Calculated properties

## Si₃C₂Ge (I-4m2), uniaxially strained by -1.6% along [110]
GGA-PBEsol results
calculated band gap: 0.00 eV

## Co₃NiSi₈ (Pm-3m), 8 GPa
r2SCAN meta-GGA results
calculated band gap: 0.00 eV

## MgCd₂ZnSe₄ (Pmmm), 3 GPa
PBEsol+D3(BJ)+U results
calculated band gap: 0.00 eV

## SnSi3O8 (R3m), at 2.5 GPa
HSE06@PBE results
calculated band gap: 5.28 eV

## Mg₃SeTe₂ (Imm2)
r2SCAN meta-GGA results
calculated band gap: 2.77 eV

## cubic TiS2 (Fd-3m)
HSE06 hybrid DFT results
calculated band gap: 0.00 eV
lab value: TiS2 (P-3m1): band gap = 0.3 eV (give or take 0.1, an indirect gap, at an unstated temperature, by angle-resolved photoemission, on a nearly stoichiometric sample)

## Zr₂Mo₅CrN₈ (P2/m), 9 GPa
vdW-DF2 results
calculated band gap: 0.00 eV

## GeSc₂Se₂Te₂ (I-4m2)
GGA-PBE results
calculated band gap: 0.15 eV

## Li₂MgTl (Fm-3m)
LDA (VWN) results
calculated band gap: 0.00 eV

## Cs₂LiLuCl₆ (R-3m), uniaxially strained by +1.2% along [11-20]
DFT-LDA results
calculated band gap: 5.03 eV

## GaBNAs (P-6m2)
PBE+D4 results
calculated band gap: 0.00 eV

## SrMgFeH₆ (F-43m)
HSE06 hybrid DFT results
calculated band gap: 3.96 eV